In the lab, Ge (Fd-3m) shows a volume of 22.63 Å³/atom (diffraction). Within r²SCAN, β-tin Ge (I41/amd) is found to have a volume of 18.7 Å³ per atom.
In experiments on CsMnF3 (Pm-3m), the ordered moment is 4.77 μB (for Mn, 10 K, neutron powder diffraction). Within PBEsol, cubic caesium manganese fluoride (Pm-3m) (remark: not the ground state) is found to have a largest spin moment on one atom of 4.211 μB.
Within MACE-MPA-0 (machine-learned potential), ordered Ge0.5Si2.5N4 (Pm) is found to have an energy of formation of -0.98 eV per atom.
Within MACE-MPA-0+D3(BJ) (machine-learned potential), ordered In2S1.5Te1.5 (Cm) is found to have a volume of 26.4 Å³ per atom.
As measured, MoN (phase not stated) has a formation enthalpy of -70 kJ/mol, or -0.363 eV/atom. Within PET-OMat-S (machine-learned potential), δ2-molybdenum mononitride is found to have an energy of formation of -0.23 eV per atom.
Within PBE, rock salt zinc(II) sulfide (Fm-3m) (remark: doubtful) is found to have a density of states within about 0.2 eV of the Fermi level of 0.115 states/eV per atom.
Within PBE, GaIn2Sb3 (P3m1) (remark: without LO-TO splitting) is found to have a top optical phonon of 188 cm⁻¹.
matlockite-type BaFI (P4/nmm) was studied in PBE, where its lowest optical phonon at the zone centre (negative if imaginary) equals 57.10 cm⁻¹, its mean electronic relative permittivity equals 3.609, its long-wavelength refractive index (mean over directions) equals 1.900 and its birefringence (extraordinary less ordinary index) equals -0.059.